At the r2SCAN+rVV10 level, BiRhTe (bismuth rhodium telluride) in P2_13, No. 198 shows a cell volume per atom of 23.3 Å3/atom.
At the r²SCAN level, Li3AuTe2 (lithium gold telluride) in Ibam, No. 72 shows a cell volume per atom of 22.9 Å3/atom.
At the BEEF-vdW level, Gd2BiO4Cl in P4mm, No. 99 shows a cell volume per atom of 18.0 Å3/atom.
At the r²SCAN level, MgBe2N2 (magnesium beryllium nitride) in P-3m1, No. 164 shows a cell volume per atom of 7.6 Å3/atom. In experiments on MgBe2N2 (P-3m1), the volume is 7.70 Å³/atom (diffraction).
At the r²SCAN level, BaEuO2 (barium europium oxide) in P4/nmm, No. 129 shows a cell volume per atom of 18.8 Å3/atom.
At the r²SCAN level, Pt2I3Cl in P2_1, No. 4 shows a cell volume per atom of 32.9 Å3/atom.
According to r²SCAN, InSnF3 (indium tin fluoride) in P2_12_12_1, No. 19 has a cell volume per atom of 20.1 Å3/atom.
According to r²SCAN, RuSi51 (ruthenium silicide) in R3, No. 146 has a cell volume per atom of 20.1 Å3/atom.
At the optB86b-vdW level, TlPb2O2Br3 in C2/m, No. 12 shows a cell volume per atom of 25.1 Å3/atom.
According to r²SCAN, Li3GdSb2 (lithium gadolinium antimonide) in P-3m1, No. 164 has a cell volume per atom of 21.6 Å3/atom.
At the HSE06+D3 level, Bi2Zn5Si4F36 in P-3, No. 147 shows a cell volume per atom of 12.1 Å3/atom.
According to r²SCAN, DyRuSi (dysprosium ruthenium silicide) in Pnma, No. 62 has a cell volume per atom of 17.7 Å3/atom.